## Na₂RbS₃ (No. 38)
HSE06@PBE results
computed band gap: 2.22 eV

## ScYO₃ (No. 161), -1.5% uniaxial deformation along [0001]
PBE0 results
computed band gap: 6.82 eV
measured: ScYO3 (amorphous): band gap = 6.0 eV (film)

## HfZr₃TiN₅ (No. 8), ε = +2.4% along [001], all other strain components zero
PBEsol results
computed band gap: 0.00 eV

## In₂SeS (No. 6), -1% uniaxial deformation along [100]
HSE06@PBE results
computed band gap: 1.24 eV

## Pb₃SSe₂ (No. 71)
HSE06 results
computed band gap: 0.87 eV

## CuGaSe₂ (No. 31), under biaxial strain of +2% in the (100) plane, other dimensions fixed
PBEsol results
computed band gap: 0.00 eV
measured: unstrained CuGaSe2 (I-42d): band gap = 1.68 eV (bulk)

## ZnSiN₂ (No. 160), -2.4% (0001) biaxial strain
GW (G0W0 from PBE) results
computed band gap: 2.08 eV

## PtBi2 (P31m), -3% biaxial strain in the (0001) plane
PBEsol results
computed band gap: 0.00 eV
measured: unstrained PtBi2 (trigonal layered, P31m): band gap = 0 eV (metallic, no gap)

## antifluorite Mg2Sn (Fm-3m), on the lattice of Mg2Pb
PBEsol results
computed band gap: 0.00 eV
measured: unstrained Mg2Sn (antifluorite, Fm-3m): band gap = 0.21 eV (298 K)

## Ca₂PbF₆ (No. 164), +0.5% (112̄0) biaxial strain
PBE results
computed band gap: 4.84 eV

## Ga₂AlP₂As (No. 156), cell parameters taken from In₂AlP₂As
r²SCAN results
computed band gap: 0.51 eV

## HfZrO₄ (No. 115), +3% (001) biaxial strain
GW (G0W0 from PBE) results
computed band gap: 5.16 eV